First-principles data

Compound; Space group; System; Functional; Remark; Result; measured
Cd2 S2 Se1 Zn1 (010); No. 44; film 6.2 angstroms in thickness; HSE06@PBE; -; calculated E_g 2.4 eV; -
ZrPtS2Se2; Pm; sheet, 1 layer; HSE06@PBE; doubtful; electron affinity (EA) 4.6 eV; -
Mo2 W1; No. 164; Zr incorporated on the W sublattice (Zr_W), 11.1% Zr doping; PBEsol; -; electronic DOS in a window of about ±0.4 eV centered on the Fermi energy 0.571 states/eV per atom; -
Be2 Cd1 O4 Zn1; No. 6; -; PBEsol; -; "crystallographic density D_x 5.501 g/cm^3; avg. NN distance r_NN 1.748 angstrom; cell length a 4.714 angstrom; b 2.937 angstrom; unit-cell parameter c 5.664 angstrom; cell angle beta (conventional cell) 90.74 deg"; -
Cs4 F5 Rb1 (010); No. 12; film 6.4 angstroms in thickness; PBE; -; "avg. NN distance r_NN 2.876 angstrom; geometric slab thickness excluding atomic radii 4.155 angstrom; separation of the closest pair of atoms 2.804 angstrom"; -
rock-salt lead selenide (110); -; film 13.1 angstroms in thickness; HSE06@PBE; -; calculated E_g 1.4 eV; bulk PbSe (Fm-3m): band gap = 0.28 eV (300 K)
titanium; No. 65; Hf on a lattice site (Hf_Ti) (14-fold site), +3% (10-10) epitaxial strain, dopant fraction 1/36; PBE; -; substitution energy -0.1 eV; -
hexagonal niobium disilicide (0001); -; film 4.4 angstroms in thickness; PBE; -; electronic DOS in a window of about ±0.2 eV centered on the Fermi energy 0.761 states/eV per atom; -
alpha-gadolinium (0001); -; film 8.7 angstroms in thickness; MACE-MPA-0 (machine-learned potential); -; γ_surf 0.8 J/m²; -
ZrTaSnS6; Cm; sheet, 1 layer; LDA; doubtful: it includes the strain energy of another functional's geometry; E_form -1.1 eV/atom; -
As2 Fe1 Li2 Mn1 O8; No. 26; -; PBE; not the ground state; mean atomic volume 12 Å^3/atom; -
wurtzite ZnO; P63mc; (10-10) surface, 8.5 Å film; HSE06@PBE; -; VBM depth below vacuum 7.4 eV; ionisation energy = 7.82 eV ((10-10) face)
NbSi2C3; P3m1; P substituting for C (next to 1 Nb and 3 Si), 1 in 12; r2SCAN; -; substitution energy 0.0 eV; -
Ge1 Sb2 Se2 Te2; No. 160; sheet, layer number N = 1; rVV10; doubtful; VBM depth below vacuum 5.9 eV; -
BaAlSiH; P3m1; -; PBEsol; -; "cell length a 4.307 angstrom; unit-cell parameter c 5.085 angstrom; crystallographic density D_x 3.931 g/cm^3; avg. NN distance r_NN 2.144 angstrom; separation of the closest pair of atoms 1.750 angstrom"; a = 4.309 Å (powder)
MoSTe; P-3m1; neutral Te vacancy (site 1 of 2), 36-atom cell, from the pure elements; LDA; doubtful: it includes the strain energy of another functional's geometry; formation energy 1.8 eV; -